Q: What does r2SCAN+D3(BJ) give for In<sub>3</sub>MgSr in F222, #22?
A: The cell volume per atom is 27.4 A^3/atom.

Task: estimate the r2SCAN meta-GGA result for CuGePS in R3m, #160.
Answer: cell volume per atom 18.7 A^3/atom

Q: What does SevenNet-l3i5 (machine-learned potential) give for TaNi2Ga in Fm-3m?
A: The cell volume per atom is 13.4 A^3/atom.
Experimentally, TaNi2Ga (Fm-3m) has a volume of 13.05 Å³/atom (diffraction).

Q: What does PET-OMat-S (machine-learned potential) give for Ti2TaGe2 in P4/mbm?
A: The cell volume per atom is 16.3 A^3/atom.

Q: What does r2SCAN meta-GGA give for Cu2SiSe3 in Cmc21?
A: The cell volume per atom is 20.7 A^3/atom.

Q: What does r2SCAN meta-GGA give for InAu<sub>6</sub> in R-3, #148?
A: The cell volume per atom is 18.2 A^3/atom.

Q: What does DFT (PBEsol) give for Co<sub>8</sub>VNbTi<sub>6</sub> in I4/mmm, #139?
A: The cell volume per atom is 12.7 A^3/atom.

Q: What does DFT (PBEsol) give for ordered In<sub>0.2</sub>Ga<sub>0.2</sub>Al<sub>0.6</sub>As in Cm, #8?
A: The cell volume per atom is 23.8 A^3/atom.

Q: What does r2SCAN meta-GGA give for In<sub>3</sub>Cu<sub>2</sub>Ir in C2/m, #12?
A: The cell volume per atom is 16.6 A^3/atom.

Q: What does PET-OMat-S (machine-learned potential) give for HfMn5O6 in P-6 (remark: not the ground state)?
A: The cell volume per atom is 12.5 A^3/atom.

Task: estimate the r2SCAN meta-GGA result for Sr<sub>2</sub>NaO<sub>6</sub>At in Fm-3m, #225.
Answer: cell volume per atom 14.2 A^3/atom

Q: What does r2SCAN meta-GGA give for Ni<sub>4</sub>YSb<sub>2</sub> in P4<sub>2</sub>/mnm, #136?
A: The cell volume per atom is 16.1 A^3/atom.

Q: What does r2SCAN+rVV10 give for CaRe2O8 in C2/m?
A: The cell volume per atom is 15.4 A^3/atom.

Q: What does DFT (PBEsol) give for Pt3Ag7 in Pmm2?
A: The cell volume per atom is 16.0 A^3/atom.

Q: What does DFT (PBEsol) give for Ag<sub>4</sub>TiSc in P4/mmm, #123?
A: The cell volume per atom is 17.2 A^3/atom.

Q: What does r2SCAN meta-GGA give for K4NiPdTe4 in C2/m?
A: The cell volume per atom is 32.1 A^3/atom.

Task: estimate the AM05 result for ordered RbKZnSi<sub>0.5</sub>Ge<sub>0.5</sub> in Amm2, #38.
Answer: cell volume per atom 32.3 A^3/atom

Q: What does MACE-MPA-0 (machine-learned potential) give for SnLaO in P4/nmm, #129?
A: The cell volume per atom is 23.1 A^3/atom.

Task: estimate the N12 result for Sc5AgSe8 in F-43m.
Answer: cell volume per atom 24.5 A^3/atom

Q: What does DFT (PBEsol) give for Al<sub>5</sub>N<sub>3</sub>As<sub>2</sub> in C2, #5?
A: The cell volume per atom is 14.3 A^3/atom.

Q: What does DFT (PBEsol) give for Al<sub>2</sub>Pt<sub>3</sub>La in Cmcm, #63?
A: The cell volume per atom is 18.5 A^3/atom.

Q: What does DFT (PBEsol) give for Al<sub>6</sub>FeGe<sub>2</sub> in P-62m, #189?
A: The cell volume per atom is 15.7 A^3/atom.

Q: What does DFT (PBEsol) give for In<sub>2</sub>CaBa<sub>2</sub>Sb<sub>4</sub> in C2/m, #12?
A: The cell volume per atom is 31.9 A^3/atom.

Task: estimate the PET-OMat-S (machine-learned potential) result for Ag<sub>3</sub>CuNi<sub>6</sub>Ca<sub>2</sub> in Imm2, #44.
Answer: cell volume per atom 15.8 A^3/atom